Computed values

When a 2D sheet of TaHfS₂Te₂ in No. 10 (3 layers) is calculated with r2SCAN+rVV10, the near-Fermi-level density of states (DOS, window half-width ≈ 0.2 eV) is 0.474 states/eV per atom.

When the (11-20) surface of BeGeAs2 in R3m (5.7 Å film) is calculated with DFT (LDA) (remark: doubtful), the near-Fermi-level density of states (DOS, window half-width ≈ 0.2 eV) is 0.272 states/eV per atom.

We ran DFT-PBE on the (10-10) surface of hexagonal NiSe in P63/mmc (6.3 Å film) and found that its near-Fermi-level density of states (DOS, window half-width ≈ 0.2 eV) is 0.680 states/eV per atom.

When a 2D sheet of ordered Hf₀.₅Ti₀.₅SeTe in No. 6 (2 layers) is calculated with DFT (LDA), the near-Fermi-level density of states (DOS, window half-width ≈ 0.2 eV) is 0.335 states/eV per atom.

When hcp aluminum in No. 194 is calculated with DFT-PBE, the near-Fermi-level density of states (DOS, window half-width ≈ 0.2 eV) is 0.413 states/eV per atom and the mean Fermi speed is 15.13 10⁵ m/s.

We ran DFT-r2SCAN on the (001) surface of TiSe in Pnma (9.4 Å film) and found that its near-Fermi-level density of states (DOS, window half-width ≈ 0.2 eV) is 0.758 states/eV per atom.

We ran WC on HfCoNiSi₂ (hafnium cobalt nickel silicide) in No. 12 and found that its near-Fermi-level density of states (DOS, window half-width ≈ 0.2 eV) is 0.715 states/eV per atom.

We ran DFT-PBE on the (110) surface of AgCuZn2 in P4/mmm (6.4 Å film) (remark: doubtful) and found that its near-Fermi-level density of states (DOS, window half-width ≈ 0.2 eV) is 0.385 states/eV per atom.

We ran DFT-PBEsol on a (10-10) film of La (about 10 Å thick, with Li for the outermost La) and found that its near-Fermi-level density of states (DOS, window half-width ≈ 0.2 eV) is 1.254 states/eV per atom.

We ran DFT-r2SCAN on diiron boride (Fe₂B) in No. 140 and found that its near-Fermi-level density of states (DOS, window half-width ≈ 0.2 eV) is 0.484 states/eV per atom, its spin polarization near the Fermi level is -36.16 % and its maximum site-projected spin moment is 2.325 Bohr magnetons. In experiments on it, the ordered moment is 1.9 μB (tetragonal CuAl2-type, for Fe).

When an ordered Zr₀.₅Hf₀.₅Si(010) slab in No. 11 (5.6 Å film) is calculated with DFT-PBEsol, the near-Fermi-level density of states (DOS, window half-width ≈ 0.2 eV) is 0.411 states/eV per atom.

When a (100) slab of FeVSi₂ (iron vanadium silicide) in No. 4 (9.1 Å film) is calculated with DFT-PBE (remark: doubtful), the near-Fermi-level density of states (DOS, window half-width ≈ 0.2 eV) is 1.020 states/eV per atom.

When a HfTi₂CN₂(110) slab in No. 139 (8.8 Å film) is calculated with RPBE, the near-Fermi-level density of states (DOS, window half-width ≈ 0.2 eV) is 0.298 states/eV per atom.

When a C49 zirconium disilicide(001) slab (5.5 Å film) is calculated with DFT-r2SCAN, the near-Fermi-level density of states (DOS, window half-width ≈ 0.2 eV) is 0.473 states/eV per atom.

When a (101) slab of cupric oxide (CuO) in No. 131 (7.6 Å film) is calculated with DFT-PBEsol, the near-Fermi-level density of states (DOS, window half-width ≈ 0.2 eV) is 0.689 states/eV per atom.

When a (101) slab of MnFe intermetallic in No. 123 (9.9 Å film) is calculated with WC (remark: doubtful), the near-Fermi-level density of states (DOS, window half-width ≈ 0.2 eV) is 1.670 states/eV per atom.

When a (010) slab of Hf₂TiMoC₄ (hafnium titanium molybdenum carbide) in No. 12 (4.7 Å film) is calculated with DFT-r2SCAN, the near-Fermi-level density of states (DOS, window half-width ≈ 0.2 eV) is 0.467 states/eV per atom.

We ran DFT-PBEsol on a (001) slab of AuGa intermetallic in No. 62 (12.9 Å film) and found that its near-Fermi-level density of states (DOS, window half-width ≈ 0.2 eV) is 0.336 states/eV per atom.

When a (11-20) slab of PtAu intermetallic in No. 166 (8.4 Å film) is calculated with DFT-PBEsol, the near-Fermi-level density of states (DOS, window half-width ≈ 0.2 eV) is 0.997 states/eV per atom.

When a (001) slab of SrAg₂Hg intermetallic in No. 63 (11.3 Å film) is calculated with DFT-r2SCAN, the near-Fermi-level density of states (DOS, window half-width ≈ 0.2 eV) is 0.502 states/eV per atom.

When B2 ScRu in Pm-3m is calculated with optB86b-vdW, the near-Fermi-level density of states (DOS, window half-width ≈ 0.2 eV) is 0.949 states/eV per atom and the mean Fermi speed is 5.047 10⁵ m/s.

We ran DFT (LDA) on RhPt in P4/mmm and found that its near-Fermi-level density of states (DOS, window half-width ≈ 0.2 eV) is 1.732 states/eV per atom.

We ran DFT-PBE on a CSi₃(11-20) slab in No. 156 (5.0 Å film) and found that its near-Fermi-level density of states (DOS, window half-width ≈ 0.2 eV) is 0.461 states/eV per atom.

When 3R-niobium disulfide in No. 160 is calculated with DFT (LDA), the near-Fermi-level density of states (DOS, window half-width ≈ 0.2 eV) is 0.857 states/eV per atom and the mean Fermi speed is 2.553 10⁵ m/s.

When a (110) slab of RuCoAl₂ intermetallic in No. 225 (4.1 Å film) is calculated with DFT-PBEsol, the near-Fermi-level density of states (DOS, window half-width ≈ 0.2 eV) is 1.304 states/eV per atom, the spin polarization near the Fermi level is -58.43 % and the maximum site-projected spin moment is 1.001 Bohr magnetons.

We ran DFT (LDA) on a 2D sheet of TaSn₃Se₈ (tantalum tin selenide) in No. 12 (2 layers) (remark: doubtful) and found that its near-Fermi-level density of states (DOS, window half-width ≈ 0.2 eV) is 0.242 states/eV per atom.

We ran DFT-r2SCAN on the (0001) surface of Pt2Si3 in P63/mmc (18.2 Å film) and found that its near-Fermi-level density of states (DOS, window half-width ≈ 0.2 eV) is 0.283 states/eV per atom.

When a hcp zirconium(0001) slab (10.3 Å film) is calculated with DFT-r2SCAN, the near-Fermi-level density of states (DOS, window half-width ≈ 0.2 eV) is 1.451 states/eV per atom.

When a (001) slab of Co₃Cu₂ intermetallic in No. 71 (6.1 Å film) is calculated with DFT (LDA), the near-Fermi-level density of states (DOS, window half-width ≈ 0.2 eV) is 1.423 states/eV per atom, the spin polarization near the Fermi level is -67.75 % and the maximum site-projected spin moment is 1.668 Bohr magnetons.

We ran DFT-PBE on a (111) thin film of ScPt₃ intermetallic (about 9 Å thick, with Zn for the outermost Sc) and found that its near-Fermi-level density of states (DOS, window half-width ≈ 0.2 eV) is 0.880 states/eV per atom.

We ran DFT-PBEsol on a (11-20) slab of CoCuAl₃ intermetallic in No. 156 (4.0 Å film) and found that its near-Fermi-level density of states (DOS, window half-width ≈ 0.2 eV) is 0.775 states/eV per atom.

We ran DFT-PBE on the (110) surface of MgAg2 in C2/m (8.9 Å film) (remark: doubtful) and found that its near-Fermi-level density of states (DOS, window half-width ≈ 0.2 eV) is 0.330 states/eV per atom.